| Crystal | Symmetry | System | measured | Method | Remark | Result |
|---|---|---|---|---|---|---|
| hexagonal Ir11Ni | P-6m2 | at 6 GPa | - | DFT-r2SCAN | - | density of states within about 0.4 eV of the Fermi energy 1.168 states/eV per atom |
| orthorhombic MgCu2O3 | Cmc21 | - | MgCu2O3 (Pmmn): ordered moment 0.32 μB (for Cu, very low temperature) | AM05 | - | density of states within about 0.4 eV of the Fermi energy 0.902 states/eV per atom; max. atomic spin moment m_s 0.000 μB |
| brookite titanium dioxide | - | -0.5% uniaxial strain along [010] | unstrained TiO2 (Pbca): volume 10.72 Å³/atom (diffraction) | SevenNet-l3i5 (machine-learned potential) | - | atomic volume 11.0 Å³ per atom |
| SiP (silicon phosphide) | - | two-dimensional structure, -2% biaxial strain in its plane | - | LAK | - | reciprocal of the direction-averaged inverse hole effective mass 2.262 mₑ |
| TiBi2S6 | Fdd2 | - | - | DFT-PBEsol | - | calculated minimum direct band gap 0.765 eV |
| Rb2SnF6 | P-3 | +3.6% shear strain between [0001] and [1-100] | - | DFT-PBE | - | ΔE vs. the undeformed cell 0.493 meV per atom; shearing stress (τ) 0.237 GPa |
| W3MoSe8 | P-6m2 | - | - | r²SCAN+rVV10 | - | reciprocal of the direction-averaged inverse hole effective mass 0.895 mₑ |
| tetragonal CsGaRe2O6 | P4/mmm | +1.12% shear strain between [100] and [001] | - | RPBE | - | density of states within about 0.2 eV of the Fermi energy 0.559 states/eV per atom; spin polarisation in the vicinity of the Fermi level -20.67 %; max. atomic spin moment m_s 0.131 μB |
| Ag2HgGe | F-43m | - | - | DFT-PBEsol | - | frequency of the lowest Γ-point optical mode (negative values denote imaginary frequencies) 57.27 1/cm |
| tetragonal Sr2TiSnO6 | I4/m | - | - | DFT (LDA) | - | calculated minimum direct band gap 3.036 eV |
| C3Si5 | P3m1 | - | - | DFT-PBE | - | atomic volume 12.4 Å³ per atom |
| W4S5Se3 | Pm | +3% biaxial strain in the (001) plane | - | PET-OMat-S+D3(BJ) (machine-learned potential) | - | atomic volume 19.4 Å³ per atom |
| AuBr | - | sheet | - | DFT-r2SCAN | - | electron affinity (EA) 3.15 eV |
| monoclinic Mn2CoNi | P2/m | +1.2% biaxial strain in the (001) plane | - | MEAM (force field) | - | ΔE vs. the undeformed cell 2.968 meV per atom; mean in-plane stress (negative in compression) 3.317 GPa |
| trigonal NbWS3Se | P3m1 | - | - | GFN1-xTB (tight binding) | without LO-TO splitting | highest optical phonon frequency at Γ 407 1/cm |
| PbSnO2 | - | sheet, +1.5% uniaxial strain along a shortest lattice vector, other dimensions held | - | DFT-r2SCAN | - | calculated minimum direct band gap 2.924 eV |
| orthorhombic HfZrGe2O8 | Amm2 | - | - | DFT-PBEsol | - | atomic volume 10.5 Å³ per atom |
| orthorhombic GaB2N3 | Imm2 | +0.8% biaxial strain in the (001) plane | - | DFT-PBEsol | without LO-TO splitting | highest optical phonon frequency at Γ 942 1/cm |
| tetragonal ordered Sc0.5In0.5N | I41/amd | - | - | MACE-MPA-0 (machine-learned potential) | - | formation energy from the elements -0.82 eV per atom |
| trigonal Sn2GeSe6 | P-31m | +2.4% biaxial strain in the (0001) plane, other dimensions held | - | r²SCAN+D3(BJ) | - | frequency of the lowest Γ-point optical mode (negative values denote imaginary frequencies) 56.84 1/cm |
| tetragonal ordered GaP0.5Sb0.5 | P-4m2 | +0.5% biaxial strain in the (001) plane | - | PBE0 | - | calculated E_gap 1.56 eV |
| monoclinic ScRh6C2S2 | Pm | on the lattice of ScRh6C2Se2 | - | rSCAN | - | density of states within about 0.4 eV of the Fermi energy 0.546 states/eV per atom |
| hexagonal Pd6GeSi2 | P-62m | - | - | MACE-MPA-0 (machine-learned potential) | - | elastic constant C44 83.12 GPa; Voigt-Reuss-Hill Poisson ratio ν_VRH 0.382; longitudinal sound velocity v_l (polycrystalline) 4.835 km s⁻¹; aggregate shear-wave velocity V_S 2.115 km s⁻¹; elastic Debye temperature θ_D 289.3 K |
| monoclinic IrPtNi2Si4 | Pm | -1% biaxial strain in the (100) plane | - | DFT-PBE | - | atomic volume 13.6 Å³ per atom |